Calculated properties

When TiCoAl2 (No. 63) is calculated with r²SCAN, the computed bandgap energy is 0.00 eV.

We ran HSE on LuOBr (P4/nmm) and found that its magnetic moment is 0.00 μB per atom.

We ran r²SCAN+rVV10 on Rb5I4Br (I4/m) and found that its enthalpy of formation is -1.76 eV per atom.

We ran r²SCAN+rVV10 on Cs2CuAuS2 (No. 12) and found that its magnetic moment is 0.00 μB per atom.

We ran r²SCAN+rVV10 on Ba2CuPdO4 (No. 12) and found that its largest atom-resolved magnetic moment is 0.58 μB, its μ_0M_s is 0.00 T and its FM stabilisation energy against the most favourable competing order is -4 meV per magnetic atom.

When Na3OI (P63/mmc) is calculated with r²SCAN, the enthalpy of formation is -1.32 eV per atom.

When K2CuNiF6 (I4/mmm) is calculated with r²SCAN, the cell volume per atom is 12.9 Å^3/atom.

We ran r²SCAN on RbPb2Ta3O10 (No. 38) and found that its computed bandgap energy is 2.77 eV.

When Ba2CuReO6 (No. 186) (ISPIN = 1) is calculated with r²SCAN, the enthalpy of formation is -2.25 eV per atom.

In the lab, MoF3 (distorted ReO3 type, R-3c) shows an ordered moment of 3 μB (for Mo). When MoF3 (molybdenum trifluoride) (No. 62) is calculated with r²SCAN, the largest atom-resolved magnetic moment is 1.18 μB and the μ_0M_s is 0.00 T.

When Cd2Fe(CN)6 (No. 162) is calculated with r²SCAN, the enthalpy of formation is 0.15 eV per atom.

When PdPtI4 (No. 20) is calculated with HSE06+D3, the computed lowest direct bandgap is 1.37 eV, the computed energy gap including spin-orbit interaction is 0.91 eV, the mass density is 7.33 g/cm^3 and the E_compound − E_competing phases is 53 meV/atom.

We ran r²SCAN on Pd2PbSn3 (No. 42) and found that its enthalpy of formation is -0.24 eV per atom.

When Cr3MnSi2B4 (Pmm2) is calculated with GGA-PBE, the cell volume per atom is 8.9 Å^3/atom.

Experiment gives VI2 (P-3m1) a formation enthalpy of -60.1 kcal/mol, or -0.869 eV/atom (298 K). We ran r²SCAN+U+rVV10 on VI2 (vanadium diiodide) (No. 60) and found that its enthalpy of formation is -0.69 eV per atom.

We ran r²SCAN+rVV10 on CoFeCl4 (No. 74) and found that its computed lowest direct bandgap is 0.28 eV.

When Ca3Ni7B2 (No. 166) is calculated with r²SCAN, the bulk modulus B0 is 114 GPa.

We ran r²SCAN+rVV10 on Mg8O7F2 (No. 2) and found that its mass density is 3.39 g/cm^3 and its atomisation energy per atom is 5.21 eV per atom.

When BeFe4S5 (No. 85) is calculated with r²SCAN+rVV10, the mass density is 3.60 g/cm^3, the E_compound − E_competing phases is 104 meV/atom and the atomisation energy per atom is 4.47 eV per atom.

When CsNb3Se6 (No. 182) is calculated with r²SCAN, the magnetic moment is 0.00 μB per atom.

We ran DD-r²SCANH with spin-orbit coupling on chalcopyrite magnesium silicon arsenide and found that its minimum direct energy gap less the fundamental gap with the dielectric-dependent hybrid DD-r²SCANH is 0.00 eV.

We ran GGA-PBE on W6PdAl3 (P4/mmm) and found that its mass density is 13.70 g/cm^3, its E_compound − E_competing phases is 184 meV/atom, its atomisation energy per atom is 6.49 eV per atom and its N(EF) is 0.66 per eV per atom.

We ran r²SCAN+U on NaSrFeF6 (No. 19) and found that its mass density is 3.60 g/cm^3 and its E_compound − E_competing phases is 1 meV/atom.

We ran r²SCAN+rVV10 on CrVO3 (No. 1) and found that its mass density is 5.15 g/cm^3.

When ThPa2Hf2P5 (No. 166) is calculated with r²SCAN, the mass density is 9.62 g/cm^3, the E_compound − E_competing phases is 29 meV/atom, the atomisation energy per atom is 6.31 eV per atom and the N(EF) is 0.71 per eV per atom.

We ran a learned potential, harmonic, on a structure that the potential relaxed and DFT didn't on Cs2PIF6 (No. 149) and found that its lowest Γ-point optical phonon frequency from a machine-learned potential (negative if imaginary) is 27 cm^-1, its MLIP highest zone-center phonon frequency without the non-analytical correction is 868 cm^-1, its lowest phonon frequency at cell-doubling wavevectors from a machine-learning potential (negative if imaginary) is -3 cm^-1 and its phonon ω_max (MLIP) is 905 cm^-1.

We ran r²SCAN on PbLaO2Cl (No. 63) and found that its electronic contribution to the dielectric constant from r2SCAN is 4.65.

We ran r²SCAN on PaCo2Ge2 (No. 139) and found that its mass density is 10.37 g/cm^3, its atomisation energy per atom is 5.20 eV per atom and its N(EF) is 0.428 per eV per atom.

As measured, FePd (P4/mmm) has an ordered moment of 3.01 μB (for Fe, extrapolated from room temperature to 0 K, by neutron diffraction). As measured, FePd (L1_0, P4/mmm) has a saturation magnetisation of 1.382 T (298 K). When L10 iron palladium (No. 123) is calculated with GGA-PBE, the largest atom-resolved magnetic moment is 3.00 μB, the μ_0M_s is 1.38 T, the absolute value of the spin polarization at EF is 60 % and the FM stabilisation energy against the most favourable competing order is 79 meV per magnetic atom.

When LaBeO (No. 63) is calculated with vdW-DF3-opt2, the mass density is 6.01 g/cm^3 and the N(EF) is 0.363 per eV per atom.

When Mn5P2Se2 (No. 186) is calculated with r²SCAN+rVV10, the enthalpy of formation is -0.69 eV per atom.

When BaTh2SeS4 (No. 140) is calculated with HSE06+D3, the computed lowest direct bandgap is 1.73 eV, the mass density is 6.76 g/cm^3 and the E_compound − E_competing phases is 111 meV/atom.